DFT results

PdNiInBi (P4mm); HSE06 hybrid DFT; calculated energy gap: 0.0 eV
Ba3V2O8 (R-3m); r2SCAN meta-GGA; mean atomic volume: 16 Å³ per atom; vs measured: volume 15.79 Å³/atom (diffraction)
Ca5Se4Te (I4/m); HSE06 hybrid DFT; calculated energy gap: 2.8 eV
Hf2VS2Se4 (P-3m1), +1.6% [0001] uniaxial strain, lateral dimensions fixed; GGA-PBEsol; average DOS within approximately ±0.2 eV of the Fermi level: 0.229 states/eV per atom; spin polarization near EF: 77.51 %; highest spin moment of any atom: 1.489 Bohr magnetons
pyrite-type zinc dioxide, +3% [110] uniaxial strain, lateral dimensions fixed; GLLB-SC; calculated energy gap: 4.0 eV; vs measured: ZnO2 (Pa-3): band gap 4.5 eV (nanostructure, optical measurement)
Co7Pt (Fm-3m), (001) plane strained biaxially by +1%; rMGGAC; average DOS within approximately ±0.2 eV of the Fermi level: 0.731 states/eV per atom; spin polarization near EF: -64.52 %; highest spin moment of any atom: 2.021 Bohr magnetons
BaNi2Zn3 (Cmcm); GGA-PBEsol; calculated energy gap: 0.0 eV
B2 iron monoaluminide; GGA-PBEsol; lattice parameter along the a axis: 2.845 angstrom; ρ_calc: 5.971 g/cm3; mean distance to the closest neighbouring atom: 2.464 angstrom; min. Al–1NN distance: 2.464 angstrom; distance from Al to its farthest first-shell neighbor: 2.464 angstrom; vs measured: a = 2.895 Å (cubic, cP2), density 5.56 g/cm³
Pb3CdSeTe3 (Cm), (001) plane strained biaxially by +3%; r2SCAN meta-GGA; calculated minimum direct energy gap: 1.283 eV
Ni4Cu5Ru3 (P3m1); r2SCAN meta-GGA; E_form: 0.2 eV per atom
AgH4WNSe4 (I-4); r²SCAN+D3(BJ); hole conductivity effective mass (directional harmonic mean): 1.051 mₑ; median optical excitation energy: 3.986 eV
SnO2 (tin(IV) oxide) (Pnma), lattice parameters set to PbO2 values; HSE06 hybrid DFT; calculated energy gap: 1.6 eV; vs measured: unstrained SnO2 (rutile, P42/mnm): band gap 3.7 eV (0 K)